Computed values

- Cu2Zn (P-3m1): r2SCAN+D4 mean atomic volume 12.0 A^3/atom
- La$_2$Cu$_2$Ga (111) (Cmmm, no. 65): r²SCAN WF 2.83 eV
- Sr$_2$Mg$_7$ (R$\bar{3}$m, no. 166): r²SCAN ΔH$_f$ -0.07 eV atom⁻¹
- HgGa$_4$Sb$_4$Te (R3m, no. 160): the study of doping limits (r2SCAN+rVV10, against HSE06's band edges) n-type doping limit below the conduction band minimum -0.011 eV, p-type doping limit relative to the valence band maximum 0.22 eV
- LiBa$_7$W$_8$O$_{32}$ (I$\bar{4}$, no. 82): r²SCAN ΔH$_f$ -2.73 eV atom⁻¹
- La3Cu11 (Immm): r2SCAN+rVV10 ΔH$_f$ -0.12 eV atom⁻¹
- NaGaO$_2$ (Pna2$_1$, no. 33): r2SCAN+rVV10 mean atomic volume 12.9 A^3/atom; vs expt.: volume 13.12 Å³/atom (diffraction)
- CaYIr$_4$ (F$\bar{4}$3m, no. 216): r²SCAN magnetization M 0.00 μ_B/atom
- Sc2Zr3C4 (C2/m): r²SCAN ΔH$_f$ -0.84 eV atom⁻¹
- Rb$_2$HgCl$_2$F$_2$ (I4/mmm, no. 139): optB86b-vdW mean atomic volume 24.9 A^3/atom
- Sc$_2$Ti$_4$O$_9$ (01$\bar{1}$2) (P$\bar{3}$c1, no. 165): r²SCAN DFT-r2SCAN CO adsorption energy -1.263 eV
- Zn$_8$Se$_7$S (F$\bar{4}$3m, no. 216): r²SCAN mean atomic volume 22.3 A^3/atom